Calculated properties

Ti2CSn in R-3m by r2SCAN+SOC -> formation enthalpy -0.79 eV per atom
ordered RhCd₀.₅Hg₁.₅ in Cmmm, no. 65, uniaxial strain ε = +1.5% along [010] by SOGGA11 -> volume 18.6 Å3/atom
Hf₄PtPd in P4/mmm, no. 123 by HISS -> density of electronic states g(E) within roughly 0.2 eV on either side of the Fermi level 0.449 states/eV per atom
GaN in P4₂/mnm, no. 136 by evGW@r2SCAN -> calculated minimum direct band gap 3.487 eV [measured: GaN (hexagonal, P63mc): band gap 3.44 eV (298 K)]
Rb₂PdAsP in P2₁/m, no. 11, (001) plane strained biaxially by -2.4% by PBEsol -> volume 28.3 Å3/atom
ordered W₀.₅Mo₂.₅Al in P4̄m2, no. 115 by SOGGA11 -> formation enthalpy -0.24 eV per atom
3R-AgAlO₂ by DD-RSH-CAM -> calculated VBM–CBM gap 3.40 eV [measured: band gap 3.2 eV (3-layer polytype, powder, diffuse reflectance)]
BaPtSe₆ in P1̄, no. 2 by vdW-DF-cx -> hole effective mass mh* harmonically averaged over directions 0.839 m_0
WZr2TiN4 in Pmm2 by PBEsol -> bulk modulus 299 GPa
TaW₂Mo₂C₅ in P3m1, no. 156 by PBEsol -> calculated VBM–CBM gap 0.00 eV
Cu₃SeF₂ in Immm, no. 71 by SevenNet-0 (machine-learned potential) (remark: doubtful: it relaxed to a cell whose proportions differ from the given one's by over 8%; without LO-TO splitting) -> highest optical phonon frequency at Γ 264 1/cm
CaAuZn₂Si in I4mm, no. 107, uniaxial strain ε = -2.4% along [100] by PET-OMAD-S (machine-learned potential) -> lowest zone-center optical phonon frequency (negative if imaginary) 94.31 1/cm
La₂Sc₃P₄As in Imm2, no. 44, (010) plane strained biaxially by +0.8% by HSE06 -> density of electronic states g(E) within roughly 0.2 eV on either side of the Fermi level 0.054 states/eV per atom, elastic strain energy 1.853 meV atom⁻¹, direction-averaged in-plane stress σip (positive for tension) 1.602 GPa
HfHgS₂ in R3̄m, no. 166 by SCAN -> formation enthalpy -1.30 eV per atom
Pd2Cu3In in P-62m, on the lattice of Au2Cu3In by AM05 -> density of electronic states g(E) within roughly 0.2 eV on either side of the Fermi level 0.365 states/eV per atom
Ti3Mn2Fe in P4/mmm by r2SCAN (remark: doubtful) -> elastic stiffness coefficient c13 18.90 GPa, elastic stiffness coefficient c33 160.3 GPa, elastic stiffness coefficient c44 61.61 GPa, maximum spin magnetic moment on a single atom 2.026 Bohr magnetons, Poisson's ratio (Hill) 0.122, longitudinal wave velocity of the polycrystalline aggregate 5.000 km/s
MgSn₂ in R3̄m, no. 166 by r2SCAN+rVV10 -> volume 27.2 Å3/atom
V₂GaC in R3m, no. 160 by PET-OMat-S (machine-learned potential) -> volume 12.0 Å3/atom
TiFeCoIn in F4̄3m, no. 216 by r2SCAN -> density of electronic states g(E) within roughly 0.2 eV on either side of the Fermi level 0.252 states/eV per atom, avg. Fermi velocity vF 1.825 10⁵ m/s, polycrystalline shear modulus in the Voigt-Reuss-Hill approximation 105.1 GPa, Hill-averaged Young's modulus 265.4 GPa, elastic stiffness coefficient c11 317.1 GPa, elastic stiffness coefficient c12 121.6 GPa
Hf2TiSi6 in C222 by r2SCAN -> density of electronic states g(E) within roughly 0.2 eV on either side of the Fermi level 0.362 states/eV per atom
CdHg3O4 in Pm, -2% biaxial strain in the (010) plane by HSE06+D3(BJ) -> calculated VBM–CBM gap 1.62 eV
Cd2YBiO6 in R3 by r2SCAN -> hole effective mass mh* harmonically averaged over directions 3.446 m_0
YMoO₃ in Pnma, no. 62, uniaxial strain ε = +1.2% along [001] by r2SCAN (remark: not the ground state) -> volume 12.3 Å3/atom
K₂CaH₃F in Immm, no. 71, (001) plane strained biaxially by -0.5% by PET-MAD-S 1.6 (machine-learned potential) -> elastic strain energy 0.230 meV atom⁻¹, direction-averaged in-plane stress σip (positive for tension) -0.371 GPa
ordered Sr₀.₂₅Ca₀.₇₅Te₀.₂₅S₀.₇₅ in Amm2, no. 38 by r2SCAN+D3(BJ)-ATM -> hole effective mass mh* harmonically averaged over directions 0.462 m_0, highest Γ-point phonon frequency of the simulation cell 267.6 1/cm, SrCa₃S₄–SrCa₃Te₄ mixing energy (Cmmm endmembers as reference) 65.66 meV atom⁻¹
ordered Lu₂Si₁.₅Ge₀.₅O₇ in Pm, no. 6 by MACE-MPA-0 (machine-learned potential) -> polycrystalline shear modulus in the Voigt-Reuss-Hill approximation 64.74 GPa, Hill-averaged Young's modulus 163.4 GPa, Poisson's ratio (Hill) 0.262, longitudinal wave velocity of the polycrystalline aggregate 5.596 km/s, speed of sound (shear waves, polycrystal) 3.178 km/s, Debye temperature derived from elastic moduli 450.5 K
CdMg₂S₂Se in R3m, no. 160, under an applied pressure of 8 GPa by LDA -> calculated minimum direct band gap 1.608 eV
Ti3Ag in Pm-3n by PET-OMat-S (machine-learned potential) (remark: without LO-TO splitting) -> highest optical phonon frequency at Γ 289 1/cm
TiSiC₂ in P3m1, no. 156, under an applied pressure of 12 GPa by PBEsol -> lowest zone-center optical phonon frequency (negative if imaginary) 220.4 1/cm, isotropic average of the lattice thermal conductivity tensor at 300 K 81.04 W/m-K, 300 K lattice thermal conductivity (LTC) transverse to the c axis 93.52 W/m-K, c-axis κ_lat at 300 K 56.07 W/m-K, average lattice thermal conductivity of the isotopically pure crystal at 300 K 86.26 W/m-K
MgCu₂O₄ in Pmna, no. 53 by PBEsol -> formation enthalpy -1.10 eV per atom
CdLuNO in Pmma, on the lattice of MgLuNO by HSE06 -> calculated VBM–CBM gap 1.75 eV
Cd₃SnTe₄ in I4̄2m, no. 121 by HSE06 -> calculated minimum direct band gap 2.010 eV